Calculated properties

With PET-MAD-S 1.6 (machine-learned potential), we obtain for SnGe2Si3N8 (Pm) (+2.4% isotropic strain within the (010) plane) an energy relative to the unstrained structure of 16.77 meV/atom and a mean in-plane stress (negative in compression) of 9.275 GPa.
With DFT (PBEsol), we obtain for Sn4S5Se3 (Cm) (-2% isotropic strain within the (001) plane) a distance from tin to the furthest atom in its first coordination sphere of 2.694 Å and a strain component in the direction normal to (001) of 0.878 %.
Calculations on In2TeS (Ima2) with DFT (PBEsol) (remark: doubtful: it includes the strain energy of another functional's geometry) yield an E_f of -0.30 eV atom⁻¹.
Calculations on InB2N2Sb (Cm) (at 9 GPa) with DFT (PBEsol) yield a lattice parameter a of 9.119 Å, a lattice parameter b of 2.608 Å, a unit cell dimension c of 6.752 Å, a density of 6.018 g/cm³, a mean nearest-neighbour (NN) spacing of 1.707 Å and a shortest center-to-vertex distance in the Sb coordination polyhedron of 2.243 Å.
Calculations on Pb4Sn3Se7 (R-3m) (ε_biax = +2% in the (0001) plane, all other strains zero) with vdW-DF yield a calculated minimum direct band gap of 0.562 eV.
Calculations on Ru2PtAg (P3m1) with DFT-LDA yield a calculated band gap of 0.00 eV.
Calculations on TiSn2Se6 (C2/m) with rev-vdW-DF2 yield a DOS within ~0.2 eV of EF of 0.325 states/eV per atom.
Calculations on wurtzite aluminium arsenide (uniaxial strain ε = +1.5% along [1-100]) with DFT-LDA (remark: without LO-TO splitting) yield a highest phonon wavenumber at q = 0 (without LO–TO splitting) of 362 1/cm. Measurements on unstrained AlAs (zinc blende, F-43m) find a highest zone-centre phonon of 363 cm⁻¹ (Raman).
With PET-OMAD-S+D3(BJ) (machine-learned potential), we obtain for antimony selenide iodide (Pnma) (uniaxial strain ε = +1% along [100]) an average volume per atom of 28.2 Å³/atom. When unstrained SbSeI (Pnma) is measured, the volume is 31.15 Å³/atom (diffraction).
Calculations on SrMnSb2 (I-4m2) (pressure: 8 GPa) with DFT (PBEsol) yield a maximum atom-resolved spin moment of 3.276 μ_B. In the lab, SrMnSb2 (orthorhombic Pnma) at ambient pressure shows an ordered moment of 3.8 μB (for Mn, neutron diffraction).
Calculations on fcc gold with DFT (r2SCAN) yield a DOS within ~0.2 eV of EF of 0.271 states/eV per atom, a mean Fermi speed of 14.21 10⁵ m/s, a Hill-averaged shear modulus GH of 18.77 GPa, a modulus of elasticity (Hill average) of 54.12 GPa, a C11 of 169.6 GPa and a C12 of 147.2 GPa. Measurements on Au (Fm-3m) find a shear modulus of 27 GPa, a Young's modulus of 81 GPa (hard), a C11 of 186 GPa (fcc, single crystal, 298 K) and a C12 of 157 GPa (fcc, single crystal, 298 K).
With PET-MAD-S 1.6+D3(BJ) (machine-learned potential), we obtain for WSSe (P-6m2) (+2.4% biaxial strain in the (0001) plane) an average volume per atom of 20.0 Å³/atom.
With MACE-MPA-0 (machine-learned potential), we obtain for SnGe4 (R3m) (+2.4% biaxial strain in the (010) plane, other dimensions held) an energy relative to the unstrained structure of 12.20 meV/atom and a mean in-plane stress (negative in compression) of 2.958 GPa.
Calculations on W3MoO12 (Pmm2) with DFT (PBE) yield a distance from oxygen to the furthest atom in its first coordination sphere of 1.914 Å.
With DFT (PBE), we obtain for InAlSb2 (P-4m2) (+3% shear, axes [001] and [110]) a lowest ω_opt(Γ) (< 0 if imaginary) of 49.90 1/cm.
Calculations on a free-standing 2D crystal of BiSbS3 (strained +0.8% along both in-plane axes) with DFT-LDA (remark: doubtful) yield an electron affinity χ of 5.39 eV.
Calculations on K2Hg2PSb (P-6m2) with DFT (PBE) yield an E_f of -0.30 eV atom⁻¹.
With DFT (PBE), we obtain for Ta4Rh3Co9 (P-6m2) an E_f of -0.29 eV atom⁻¹.
Calculations on HfZr2TiN4 (Pmm2) (+3% biaxial strain in the (001) plane, other dimensions held) with DFT (PBEsol) yield a DOS within ~0.2 eV of EF of 0.381 states/eV per atom, an energy relative to the unstrained structure of 37.32 meV/atom and a mean in-plane stress (negative in compression) of 16.98 GPa.
Calculations on hcp Ag (P63/mmc) with DFT (r2SCAN) yield a DOS within ~0.2 eV of EF of 0.259 states/eV per atom and a mean Fermi speed of 14.40 10⁵ m/s.
With PET-MAD-S 1.6 (machine-learned potential), we obtain for 4H-carborundum (P6_3mc) (P63mc symmetry prior to optimization) a relative total energy (R3m phase taken as zero) of 2.95 meV/atom.
With PET-OMAD-S (machine-learned potential), we obtain for a free-standing 2D crystal of TaNbSe2S2I4 (in-plane uniaxial ε = +3%, ⊥ shortest lattice translation) an energy relative to the unstrained structure of 3.872 meV/atom and an in-plane uniaxial stress (+ tensile, − compressive) of 0.986 N/m.
Calculations on ZnVAsO6 (Cm) with DFT (PBEsol) yield an average electron effective mass of 2.38 m_0.
Calculations on Al (Fm-3m) with EAM (force field) yield an average volume per atom of 16.6 Å³/atom. When Al (Fm-3m) is measured, the volume is 16.41 Å³/atom (diffraction).
With SevenNet-l3i5 (machine-learned potential), we obtain for Cu6AlGa (Pmm2) a B0 of 134 GPa.
Calculations on Mn2NiAuSb2 (R3m) (pressure: 4 GPa) with DFT (PBEsol) yield a relative volume variation of -3.427 %.
With DFT (PBE), we obtain for In2GaAlO6 (R3) (pressure: 10 GPa) a lattice parameter a of 5.189 Å, a unit cell dimension c of 13.39 Å, a density of 6.736 g/cm³, a mean nearest-neighbour (NN) spacing of 1.946 Å, a shortest center-to-vertex distance in the Ga coordination polyhedron of 1.937 Å and a distance from gallium to the furthest atom in its first coordination sphere of 2.068 Å.
Calculations on HfZr3O8 (Amm2) (ε_biax = +1.5% in the (001) plane, all other strains zero) with DFT (PBE) (remark: doubtful) yield a directionally averaged hole effective mass (harmonic mean) of 1.496 m_0.
With rev-vdW-DF2, we obtain for CdSnS2 (P4mm) an E_f of -0.37 eV atom⁻¹.
With DFT (r2SCAN), we obtain for SrZn2As2 (P-3m1) an E_f of -0.82 eV atom⁻¹.
With DFT-LDA, we obtain for Hg2CuTi-type Mn2CoGe a DOS within ~0.2 eV of EF of 0.854 states/eV per atom, a mean Fermi speed of 1.270 10⁵ m/s, a near-EF spin polarization of 92.74 % and a maximum atom-resolved spin moment of 2.466 μ_B.
With PBE+D3(BJ), we obtain for arsenic (Cmce) a lattice parameter a of 3.751 Å, a lattice parameter b of 10.82 Å, a unit cell dimension c of 4.278 Å, a density of 5.734 g/cm³, a mean nearest-neighbour (NN) spacing of 2.488 Å and a shortest center-to-vertex distance in the As coordination polyhedron of 2.488 Å. Experiment gives it a = 3.64, b = 11.09, c = 4.46 Å (orthorhombic black-phosphorus type, X-ray diffraction, on the paper's own axes) and a density of 5.577 g/cm³ (arsenolamprite (orthorhombic, black phosphorus type), calculated from X-ray cell, natural mineral).